As measured, LiF (Fm-3m) has a band gap of 13.7 eV (single crystal, direct). According to GLLB-SC, rock-salt LiF has a theoretical smallest direct gap of 15.00 eV.
Measurements on Al0.5In0.5P (alloy, F-43m) find a smallest direct gap of 2.69 eV (film, 5 K). At the DFT-r2SCAN level, AlInP2 (space group P-4m2, No. 115) (under uniaxial strain of -3.6% in the [100] direction) shows a theoretical band gap of 1.58 eV.
As measured, Li (Im-3m) has a C44 of 8.8 GPa (A2, single crystal, 298 K, adiabatic) and a Poisson's ratio of 0.359 (bcc). At the DFT-PBEsol level, Li (space group Im-3m, No. 229) shows an elastic constant C44 of 10.72 GPa and a Poisson's ratio (Hill average) of 0.359.
At the PET-OMat-S+D3(BJ) (machine-learned potential) level, GeSiC2 (space group P-4m2, No. 115) ((100) plane strained biaxially by -1%) shows an energy relative to the unstrained cell of 3.451 meV/atom and a mean in-plane stress, positive in tension of -5.062 GPa.